First-principles data

Calculations on Mo3SnS8 in Imm2, orthorhombic with PBE+D3(BJ) yield a formation energy from the elements of -0.7 eV per atom.
With PET-OMAD-S (machine-learned potential), we obtain for Mg2GeSiN4 in Pc, monoclinic (-2% uniaxial strain along [100]) a volume of 11 A^3/atom.
With PET-OMAD-S+D3(BJ) (machine-learned potential), we obtain for MgCaNH in I41md, tetragonal (-0.75% biaxial strain in the (100) plane) a strain energy Es of 0.712 meV per atom and a direction-averaged in-plane stress σip (positive for tension) of -1.226 GPa.
With DFT (PBEsol), we obtain for TaRuIrCo in Pmmm a lowest zone-centre optic mode frequency (negative when imaginary) of 124.7 cm^-1.
Calculations on WNbTe4 in P-6m2, hexagonal (+3.6% uniaxial strain along [1-100]) with rev-vdW-DF2 yield a volume of 26 A^3/atom.
With r2SCAN meta-GGA, we obtain for CdSbS2Br in C2/m, monoclinic a smallest first-neighbour distance of sulfur of 2.480 Å and a longest S bond length in the first coordination shell of 3.000 Å.
Calculations on AlInSc2O6 in R3, rhombohedral with SevenNet-0 (machine-learned potential) yield a volume of 11 A^3/atom.
Calculations on HfSi5C3Ge3 in P3m1, trigonal with PET-OMat-S (machine-learned potential) yield a formation energy from the elements of 0.1 eV per atom.
Calculations on a 2D sheet of Ga5AlSe6 (-1.5% biaxial strain in its plane) with HSE06@PBE yield a theoretical minimum direct band gap of 3.174 eV.
Calculations on Ni2Si5 in P4/mmm, tetragonal with MACE-MPA-0 (machine-learned potential) yield a K0 of 128 GPa.
With PET-OMAD-S (machine-learned potential), we obtain for SrAg2Si2 in I4/mmm (-2% biaxial strain in the (001) plane) (remark: without LO-TO splitting) a highest phonon wavenumber at q = 0 (without LO–TO splitting) of 414 cm^-1.
With DFT (PBEsol), we obtain for Pb2SrTeO6 in Fm-3m, cubic a formation energy from the elements of -1.5 eV per atom.
Calculations on SnGe3S2Se2 in Pm, monoclinic with DFT (PBEsol) yield an electron band mass of 0.21 mₑ.
Calculations on marcasite-type RuAs2 in Pnnm, orthorhombic with DFT (PBE) yield a VRH shear modulus G of 106.3 GPa, a VRH Young's modulus of 258.1 GPa, a Poisson's ratio (Hill) of 0.214, an isotropic aggregate VP of 6.007 km/s and a speed of sound (shear waves, polycrystal) of 3.624 km/s.
With GLLB-SC, we obtain for ScCuF4 in Cmmm, orthorhombic (at 1 GPa) a theoretical band gap Eg of 3.7 eV.
With DFT (PBEsol), we obtain for TiGd2N3 in Immm, orthorhombic (+2% biaxial strain in the (100) plane, other dimensions held) an avg. NN distance rNN of 2.272 Å, a smallest first-neighbour distance of titanium of 2.197 Å and a longest Ti bond length in the first coordination shell of 2.405 Å.
With DFT (PBEsol), we obtain for stannite HgCu2GeS4 (on the lattice of Cu2HgSnS4) an avg. NN distance rNN of 2.349 Å and an average Ge-site bond length (4 nearest neighbors) of 2.306 Å.
With GW (G₀W₀@PBE), we obtain for ScInNa2O4 in P-3m1, trigonal a theoretical band gap Eg of 2.4 eV.
Experiment gives unstrained Y2O3 (Ia-3) a density of 5050 kg/m³ (298 K, theoretical or single-crystal density). Calculations on cubic Y2O3 in Ia-3, cubic (-0.5% biaxial strain in the (001) plane) with DFT (PBE) yield a mass density of 4.980 g/cm3, an avg. NN distance rNN of 2.258 Å, a smallest first-neighbour distance of oxygen of 2.254 Å, a longest O bond length in the first coordination shell of 2.345 Å and a perpendicular strain ε⊥ along the (001) normal of 0.486 %.
With optB88-vdW, we obtain for GeSiCSn in P3m1 (-2% biaxial strain in the (0001) plane) a D(E) averaged from about 0.2 eV below to about 0.2 eV above EF of 0.051 states/eV per atom, a strain energy Es of 11.28 meV per atom and a direction-averaged in-plane stress σip (positive for tension) of -4.852 GPa.
Calculations on Ni3Pt3Fe2 in P4mm, tetragonal (-2% uniaxial strain along [001]) with DFT (PBEsol) yield a volume of 13 A^3/atom.
Calculations on VHgPb3P4 in P-43m, cubic with PET-MAD-S 1.6 (machine-learned potential) (remark: without LO-TO splitting) yield a highest phonon wavenumber at q = 0 (without LO–TO splitting) of 373 cm^-1.
Calculations on Al2GaP2N in P3m1, trigonal with MACE-MPA-0 (machine-learned potential) yield an elastic constant C44 of 45.64 GPa, a Poisson's ratio (Hill) of 0.304, an empirical-model Hv of 6.878 GPa, an isotropic aggregate VP of 7.061 km/s, a speed of sound (shear waves, polycrystal) of 3.746 km/s and a Debye temperature (elastic) of 484.5 K.
Calculations on Mo6O in P-31m with CHGNet 0.3.0 (machine-learned potential) yield a volume of 15 A^3/atom.
Calculations on MoTiGe2Si2 in C2, monoclinic with PET-OMat-S (machine-learned potential) yield a volume of 15 A^3/atom.
Experimentally, AlN (F-43m) has a smallest direct gap of 5.93 eV (film, spectroscopic ellipsometry). With GW (G₀W₀@PBE), we obtain for layered hexagonal AlN in P63/mmc, hexagonal a theoretical minimum direct band gap of 4.754 eV.
Calculations on SnAl2Ga2O8 in C2/m, monoclinic (+1% biaxial strain in the (001) plane) with DFT (PBEsol) yield a longest Al bond length in the first coordination shell of 2.049 Å and a perpendicular strain ε⊥ along the (001) normal of -0.618 %.
With vdW-DF-C09, we obtain for Al2TeSe in R3m, rhombohedral a lowest zone-centre optic mode frequency (negative when imaginary) of 49.18 cm^-1.
With DFT-LDA, we obtain for γ′-Fe4C (spins ferromagnetic) (remark: doubtful: it includes the strain energy of another functional's geometry) a formation energy from the elements of 0.1 eV per atom.
Experimentally, WN (δ, WC-type, P-6m2) has a formation enthalpy of -24.5 kJ/mol (298 K). With DFT-LDA, we obtain for WN in P63mc a formation energy from the elements of -0.5 eV per atom.
With r²SCAN+rVV10, we obtain for orthorhombic ScLaO3 (remark: doubtful: it includes the strain energy of another functional's geometry) a formation energy from the elements of -3.9 eV per atom.
Measurements on CdSnO3 (Pnma) find a band gap of 3.0 eV (powder). With HSE06@PBE, we obtain for CdSnO3 in R32 a theoretical minimum direct band gap of 2.128 eV.